First-principles data

Compound; Space group; experimental value; Theory; Average volume per atom [Å^3/atom]
Ba₂Pt; R3̄m, #166; -; r2SCAN+rVV10; 44.4
CrPdAs; P-62m; -; DFT (r2SCAN); 15.6
Zr3NiPt2Ga2Al; Amm2; -; DFT (r2SCAN); 17.0
EuLuSi₄N₇; P6₃mc, #186; -; DFT (r2SCAN); 11.5
MnInTiSe3; P21/m; -; DFT (r2SCAN); 23.4
C₈H₁₆MnN₆O₈; P2₁/c, #14; -; r2SCAN+rVV10; 9.7
Hg₂ZnO₂(SeO₄); P1̄, #2; -; DFT (r2SCAN); 14.2
Y7Ga2Te2; Imm2; -; DFT (r2SCAN); 28.0
Fe₂RuGa; P4/mmm, #123; -; DFT (r2SCAN); 13.0
Rh2ZnSi; Fm-3m; -; DFT (r2SCAN); 12.8
TaNb₂W₅; I4/mmm, #139; -; DFT (r2SCAN); 16.6
C10H13NaO9; P-1; -; r2SCAN+rVV10; 8.8
Tl₃Bi(AsO₄)₂; P3̄m1, #164; -; DFT (r2SCAN); 17.4
CaNi₂In₅; Immm, #71; -; DFT (r2SCAN); 21.5
YCuSc₄S₈; R3m, #160; -; DFT (r2SCAN); 21.8
Hf₂Ti₄Al₃N₃; C2/c, #15; -; DFT (r2SCAN); 13.7
HfCu₂Ga₂; P4/nmm, #129; -; DFT (r2SCAN); 15.1
CuCdBr₄; P2₁/c, #14; -; r2SCAN+U+rVV10; 26.5
CoPd3In2Se6; P-3m1; -; DFT (r2SCAN); 20.5
Li₂PdP₂O₇; Imma, #74; volume = 11.42 Å³/atom (diffraction); DFT (r2SCAN); 12.4
Yb₃Ni₇B₂; P6₃/mmc, #194; -; DFT (r2SCAN); 12.8
La2GaAl2Si; P-6m2; -; DFT (r2SCAN); 23.9
SrZnSnF₆; P312, #149; -; DFT (r2SCAN); 16.1
LaPt₃B; P4mm, #99; -; DFT (r2SCAN); 16.8
Li₃Ba₂GaBi₄; P4̄m2, #115; -; r2SCAN+rVV10; 28.2
Fr₂AgBiI₆; Fm3̄m, #225; -; r2SCAN+rVV10; 43.6
Ba₂CoTaO₆; I4/mmm, #139; -; r2SCAN+U; 13.3
MoBe₂₂; Fd3̄m, #227; -; DFT (r2SCAN); 8.4
V₃Mn₄Ge; Pmmm, #47; -; DFT (r2SCAN); 13.7
Ca4Mg3Ga; P4/mmm; -; DFT (r2SCAN); 29.3
Th₇Co₃; P6₃mc, #186; volume = 25.82 Å³/atom (diffraction); DFT (r2SCAN); 25.3
Se; C2/c, #15; Se (P21/c): volume = 29.81 Å³/atom (299 K, diffraction); r2SCAN+rVV10; 28.9